First-principles data

Calculations on NaSbSSe (space group R3m) with DFT (LDA) yield a computed electronic band gap of 0.50 eV. Calculations on Ta2Nb2CN (space group P3m1) (+2% biaxial strain in the (0001) plane) with DFT-HSE06 yield a computed electronic band gap of 0.00 eV. Calculations on BaRhO$_6$I (space group P312, no. 149) with mTASK yield a computed electronic band gap of 2.45 eV. Calculations on Cd$_2$SnGeP$_4$ (space group I$\bar{4}$, no. 82) (under biaxial strain of +2.4% in the (100) plane) with revTPSS yield a computed electronic band gap of 0.58 eV. With r2SCAN+SOC, we obtain for Nb$_3$B$_4$ (space group Immm, no. 71) a computed electronic band gap of 0.00 eV. In the lab, it shows a band gap of 0 eV (metallic, no gap). With DFT-HSE06, we obtain for magnesium tin nitride (space group Cm, no. 8) (cell parameters taken from MgGeN$_2$) a computed electronic band gap of 2.31 eV. Measurements on unstrained MgSnN2 (alloy, Fm-3m) find a band gap of 2.3 eV. Calculations on MgZnO2 (space group P4/nmm) (-2% biaxial strain in the (001) plane) with DFT-HSE06 yield a computed electronic band gap of 3.78 eV. In the lab, MgZnO2 (alloy, P63mc) shows a band gap of 4.5 eV (film). Calculations on MgZn2O3 (space group I4/mmm) (at 3 GPa) with evGW@r2SCAN yield a computed electronic band gap of 4.55 eV. As measured, MgZn2O3 (alloy, P63mc) has a band gap of 3.99 eV (film, optical transmission). With DFT-HSE06, we obtain for RuAgCu$_2$ (space group Pmm2, no. 25) a computed electronic band gap of 0.00 eV. Calculations on ZrNb$_2$Pd$_3$Zn$_6$ (space group Imm2, no. 44) with HISS yield a computed electronic band gap of 0.00 eV. Calculations on AgLaY (space group Cmcm) (on the lattice of MgLaY) with HSE03+SOC yield a computed electronic band gap of 0.00 eV. With WC, we obtain for nickel monosilicide (space group I4$_1$/amd, no. 141) a computed electronic band gap of 0.00 eV. In the lab, NiSi (Pnma) shows a band gap of 0 eV (metallic, no gap). With r2SCAN+D3(BJ)-ATM, we obtain for SiCN$_2$ (space group Pmn2$_1$, no. 31) (+3% (001) biaxial strain, out-of-plane dimension fixed) a computed electronic band gap of 1.96 eV. Calculations on LaCo$_2$BGe (space group I4mm, no. 107) with DFT-HSE06 yield a computed electronic band gap of 0.00 eV. With DFT-r2SCAN, we obtain for MgScTi (space group P3m1, no. 156) (cell parameters taken from MgScZr) a computed electronic band gap of 0.00 eV. With DFT-HSE06, we obtain for Cu$_2$InAlTe$_4$ (space group I$\bar{4}$, no. 82) a computed electronic band gap of 1.50 eV.